First-principles data

Q: What does MGGAC give for YLa$_4$Mg$_3$(110) (space group P4/mmm) (13.6 Å film)?
A: The density of states within about 0.2 eV of the Fermi level is 1.173 states/eV per atom.

Task: estimate the HISS result for SnRh$_2$Mg$_4$Ge (space group P-6m2).
Answer: density of states within about 0.2 eV of the Fermi level 0.272 states/eV per atom

Q: What does OFR2 give for the (001) surface of NbGe (space group P213) (7.6 Å film)?
A: The density of states within about 0.2 eV of the Fermi level is 0.609 states/eV per atom.

Q: What does HSE06 give for Pt$_2$CoW (space group I4/mmm)?
A: The density of states within about 0.2 eV of the Fermi level is 0.466 states/eV per atom, the spin polarisation near the Fermi level is -21.75 % and the largest spin moment on one atom is 2.300 μB.

Q: What does PBEsol give for In$_2$AuPd$_8$(001) (space group Immm) (12.0 Å film)?
A: The density of states within about 0.2 eV of the Fermi level is 0.785 states/eV per atom.

Q: What does HSEsol give for Cu$_2$Mg$_5$Ca (space group Immm)?
A: The density of states within about 0.2 eV of the Fermi level is 0.399 states/eV per atom.

Q: What does PBEsol give for Al$_2$InNi$_3$(110) (space group P4/mmm) (4.1 Å film)?
A: The density of states within about 0.2 eV of the Fermi level is 0.793 states/eV per atom.

Q: What does PBEsol give for CoCaSb$_2$(101) (space group P4/nmm) (7.8 Å film)?
A: The density of states within about 0.2 eV of the Fermi level is 0.470 states/eV per atom and the largest spin moment on one atom is 0.000 μB.

Q: What does HSE06 give for the (100) surface of MgTi2Pt2 (space group P4/mbm) (3.8 Å film)?
A: The density of states within about 0.2 eV of the Fermi level is 0.814 states/eV per atom.

Task: estimate the rev-vdW-DF2 result for InMgCa(100) (space group P4/nmm) (8.9 Å film).
Answer: density of states within about 0.2 eV of the Fermi level 0.567 states/eV per atom

Q: What does SCAN+rVV10 give for the (10-11) surface of Ag2Cu3 (space group R-3m) (9.4 Å film)?
A: The density of states within about 0.2 eV of the Fermi level is 0.270 states/eV per atom.

Task: estimate the PBEsol result for InNb$_5$(110) (space group P4/mmm) (9.6 Å film).
Answer: density of states within about 0.2 eV of the Fermi level 1.129 states/eV per atom

Q: What does r2SCAN+SOC give for Rh3PtAl4 (space group P4/mmm)?
A: The density of states within about 0.2 eV of the Fermi level is 0.296 states/eV per atom.

Task: estimate the HSE06 result for NiNbB$_2$(001) (space group Pnma) (4.1 Å film).
Answer: density of states within about 0.2 eV of the Fermi level 0.445 states/eV per atom

Task: estimate the r2SCAN result for the (100) surface of RbCuF3 (space group I4/mcm) (8.8 Å film).
Answer: density of states within about 0.2 eV of the Fermi level 0.249 states/eV per atom

Q: What does HSE06 give for PtY$_3$Mg$_3$Si$_2$(10-10) (space group P-62m) (6.2 Å film)?
A: The density of states within about 0.2 eV of the Fermi level is 0.296 states/eV per atom.

Q: What does PBEsol give for the (101) surface of Ta4NbIr5 (space group P4/mmm) (11.3 Å film)?
A: The density of states within about 0.2 eV of the Fermi level is 0.811 states/eV per atom.

Q: What does HSE06 give for the (010) surface of Ti4TaRu (space group C2/m) (8.9 Å film)?
A: The density of states within about 0.2 eV of the Fermi level is 0.746 states/eV per atom.

Task: estimate the HSE06 result for InBNP (space group Cm).
Answer: density of states within about 0.2 eV of the Fermi level 0.181 states/eV per atom

Q: What does rev-vdW-DF2 give for InSc$_2$S(11-20) (space group R3m) (3.5 Å film)?
A: The density of states within about 0.2 eV of the Fermi level is 1.150 states/eV per atom.

Q: What does r2SCAN give for U2PN2 (space group P-3m1)?
A: The density of states within about 0.2 eV of the Fermi level is 0.721 states/eV per atom, the spin polarisation near the Fermi level is 96.72 % and the largest spin moment on one atom is 1.509 μB.
In the lab, it shows an ordered moment of 1.7 μB (for U, at 4 K, by neutron diffraction).

Task: estimate the vdW-DF result for LaScRhSi2 (space group I-4m2).
Answer: density of states within about 0.2 eV of the Fermi level 0.509 states/eV per atom

Task: estimate the HSE06 result for the (100) surface of Au2Cu2Sn (space group P4/mbm) (13.8 Å film).
Answer: density of states within about 0.2 eV of the Fermi level 0.263 states/eV per atom

Task: estimate the HSE06 result for TaAs (space group P6$_3$/mmc).
Answer: density of states within about 0.2 eV of the Fermi level 0.258 states/eV per atom and mean Fermi velocity 4.571 10⁵ m/s

Q: What does r2SCAN give for Ru$_2$SrGe$_2$ (space group Fddd)?
A: The density of states within about 0.2 eV of the Fermi level is 0.241 states/eV per atom.

Task: estimate the r2SCAN result for Zr$_4$BTe$_4$(010) (space group C2/m) (3.7 Å film).
Answer: density of states within about 0.2 eV of the Fermi level 0.576 states/eV per atom

Task: estimate the r2SCAN result for V$_2$TaN(010) (space group C2/m) (6.5 Å film).
Answer: density of states within about 0.2 eV of the Fermi level 0.716 states/eV per atom

Task: estimate the PBEsol result for Zn$_2$Ca$_3$Sr$_4$(010) (space group C2/m) (4.2 Å film) (remark: doubtful).
Answer: density of states within about 0.2 eV of the Fermi level 0.968 states/eV per atom

Task: estimate the LDA result for Al$_3$Ga$_2$Mg$_2$(010) (space group C2/m) (10.1 Å film) (remark: doubtful).
Answer: density of states within about 0.2 eV of the Fermi level 0.404 states/eV per atom

Task: estimate the r2SCAN result for AlAu$_4$(110) (space group I4/m) (10.2 Å film) (remark: doubtful).
Answer: density of states within about 0.2 eV of the Fermi level 0.241 states/eV per atom

Task: estimate the HISS result for Al$_4$NiPt$_2$(10-10) (space group R-3m) (4.8 Å film).
Answer: density of states within about 0.2 eV of the Fermi level 0.306 states/eV per atom

Q: What does vdW-DF3-opt2 give for a freestanding sheet of Zr$_3$Hf$_2$Se$_4$Te$_6$ (space group Cm) (2 layers)?
A: The density of states within about 0.2 eV of the Fermi level is 0.203 states/eV per atom.